Computed values

NbBi [I41md], +1.6% biaxial strain in the (001) plane
functional: LDA
calculated electronic band gap: 0.00 eV

monoclinic WP2 [C2/m]
functional: LDA
volume: 14.3 Å3/atom
expt.: volume 14.60 Å³/atom (diffraction)

rhombohedral MgRb2C2O6 [R-3m]
functional: PBEsol
low-frequency dielectric constant: 6.7

CuSnO2 [P4mm]
functional: rev-vdW-DF2
volume: 16.0 Å3/atom

tetragonal In2O2BrI [P4mm], with the lattice vectors of Bi2O2BrI
functional: PBE+D3(BJ)
remark: doubtful: the gap is so narrow that the bands may be crossed or inverted
calculated Eg^dir: 0.398 eV

zinc-blende ZnS [F-43m], (001) biaxial strain, ε∥ = +2.4%, ε⊥ = 0
functional: LDA
effective mass of electrons: 0.16 m₀
expt.: unstrained ZnS (zincblende, F-43m): electron mass 0.34 m_e (average mass at zone centre)

In4Ga2Se5S, sheet, +0.75% biaxial strain in its plane
functional: PBE+D3
remark: doubtful
E_vac − E_VBM: 5.75 eV

In3GaPSb3 [Pmm2], +2.25% biaxial strain in the (001) plane
functional: PBEsol+D3
E(ε) − E(0): 6.241 meV per atom
mean biaxial stress (tension positive): 1.383 GPa

GeSb2S4, sheet
functional: r2SCAN
remark: doubtful
E_vac − E_VBM: 5.09 eV

Hf2ZrMoN4 [P3m1], +2% biaxial strain in the (0001) plane
functional: r²SCAN+rVV10
density of electronic states g(E) within roughly 0.2 eV on either side of the Fermi level: 0.316 states/eV per atom

hexagonal MoW2TaSe8 [P-6m2]
functional: PBE+D3(BJ)
calculated density: 8.745 g/cm3
average nearest-neighbor distance: 2.549 Å
unit-cell edge length a: 3.317 Å
unit-cell parameter c: 25.43 Å
mean Ta-site bond distance (CN = 6): 2.574 Å

cubic ordered Zr0.5Ti0.5O2 [F-43m], with the lattice vectors of GeTiO4
functional: GW (G₀W₀@PBE)
calculated Eg^dir: 6.484 eV
expt.: unstrained Zr0.5Ti0.5O2 (alloy, Pbcn): band gap 3.65 eV (diffuse reflectance at room temperature)

trigonal VZrHfS6 [P3m1], with the lattice vectors of HfZrVSe6
functional: PBEsol
net spin moment: 0.11 μB per atom

paraelectric NbLiO3 [R-3c], -0.5% equibiaxial strain in (11-20)
functional: PBEsol
volume: 10.5 Å3/atom
expt.: unstrained NbLiO3 (R-3c): volume 10.29 Å³/atom (diffraction)

monoclinic Hf3CN2 [P2/m], +3% equibiaxial strain in (100)
functional: r2SCAN
density of electronic states g(E) within roughly 0.4 eV on either side of the Fermi level: 0.259 states/eV per atom
mean biaxial stress (tension positive): 15.88 GPa

Er4Ni7Ge6 [Im-3m]
functional: PBE
unit-cell edge length a: 8.143 Å

ZrTiWSi6 [P2], -0.75% biaxial strain in the (001) plane
functional: rev-vdW-DF2
calculated electronic band gap: 0.00 eV

cubic ordered Si0.875Ge0.125 [P-43m], (001) biaxial strain, ε∥ = +2.4%, ε⊥ = 0
functional: HSE06@PBE
calculated electronic band gap: 0.90 eV

monoclinic ordered Ta0.5Nb0.5N [P2/m]
functional: PET-OMAD-S (machine-learned potential)
bulk elastic modulus: 305 GPa

rhombohedral PbSi6C4Ge3 [R3m], with the lattice vectors of SnSi6C4Ge3
functional: AM05
density of electronic states g(E) within roughly 0.4 eV on either side of the Fermi level: 0.244 states/eV per atom

orthorhombic FeMn3La4Si4 [Pmm2], +3% equibiaxial strain in (001)
functional: PBEsol
net spin moment: 0.39 μB per atom

cubic AlNaK2F6 [Fm-3m], -1.5% equibiaxial strain in (111)
functional: PBEsol
E(ε) − E(0): 1.786 meV per atom
mean biaxial stress (tension positive): -1.459 GPa

tetragonal Zn4BeTe5 [I-4m2]
functional: PET-OMAD-S (machine-learned potential)
formation energy per atom: -0.38 eV/atom

CuInSe2 [P-4m2]
functional: HSEsol
calculated electronic band gap: 0.60 eV
expt.: CuInSe2 (chalcopyrite, I-42d): band gap 1.02 eV (300 K)

hexagonal ZrN [P6_3/mmc]
functional: optB88-vdW
volume: 12.2 Å3/atom
expt.: ZrN (Fm-3m): volume 11.99 Å³/atom (diffraction)

Ti5CN4 [I4/m]
functional: CHGNet 0.3.0 (machine-learned potential)
volume: 9.7 Å3/atom

infinite-layer FeCaO2 [P4/mmm]
functional: WC
net spin moment: 0.78 μB per atom

CdZnS2 [P-4m2]
functional: PBE
volume: 22.9 Å3/atom

rhombohedral Zn6MgSe7 [R3m], (0001) biaxial strain, ε∥ = +1.6%, ε⊥ = 0
functional: PBE
effective mass of electrons: 0.09 m₀

monoclinic ReMoC2Se2 [P2/m]
functional: PBE
density of electronic states g(E) within roughly 0.2 eV on either side of the Fermi level: 0.382 states/eV per atom

rhombohedral MgHgSeTe [R3m], +2.25% [11-20]/[0001] shear strain
functional: CHGNet 0.3.0+D3(BJ) (machine-learned potential)
remark: doubtful: it relaxed to a cell whose proportions differ from the given one's by over 8%; without LO-TO splitting
maximum zone-center phonon frequency (no LO-TO splitting): 239 cm^-1

ZnGeSe2, two-dimensional structure, with the lattice vectors of CdGeSe2
functional: GLLB-SC
calculated Eg^dir: 1.867 eV